Simulation summary

| Compound | Symmetry | Theory | Remark | Result | measured |
|---|---|---|---|---|---|
| NiMo₁₂Si₃ | Pmmm | r2SCAN+rVV10 | - | ωp,mid/ωp,max (principal values) 0.99; integrated solar absorptance A_sol of an optically flat surface 35 %; luminous transmittance in daylight (10 nm film) 12 %; −Re(ε)/Im(ε) at a wavelength of 633 nm 0.00; reflectance (633 nm) 62 %; polarization contrast in reflectance at 633 nm 2 points | - |
| Ru₂CaGe₂ | I4/mmm | r²SCAN | - | formation enthalpy -0.56 eV per atom | - |
| AlZnAsS | R3m | r²SCAN | - | κL along a at room temperature (BTE, r2SCAN) 17.50 W/mK; κ_lat,b (300 K, BTE, r2SCAN) 17.50 W/mK; c-axis κ_lat at room temperature from first-principles Boltzmann transport (r²SCAN) 17.58 W/mK; phonon mean free path at 50% cumulative lattice thermal conductivity at room temperature (BTE, r2SCAN) 180.8 nm; average lattice thermal conductivity κL at room temperature without isotope scattering (Boltzmann transport equation, r2SCAN) 18.08 W/mK; τ_4ph⁻¹/τ_tot⁻¹ for heat-carrying modes (r2SCAN-BTE, T = 300 K) 11.5 % | - |
| LiAlTiO4 | Imma | r2SCAN+U+rVV10 | - | bulk modulus 155 GPa | - |
| wurtzite-derived MgGeN₂ | - | DD-RSH-CAM with spin-orbit coupling | - | calculated electronic band gap 4.82 eV | MgGeN2 (Pna21): band gap = 4.28 eV (film, optical transmittance) |
| (0 0 1) YCsTe₄ surface | P4/nbm | r2SCAN+rVV10 | may be polar | γ_surf 0.63 J m⁻² | - |
| (1 0 1̄) TaBi₃O₇ surface | P1̄ | r2SCAN+rVV10 | - | γ_surf 0.66 J m⁻² | - |
| (1 0 0) Cr₂MnO₄ surface | Fd3̄m | r2SCAN+U | may be polar | γ_surf 1.99 J m⁻² | - |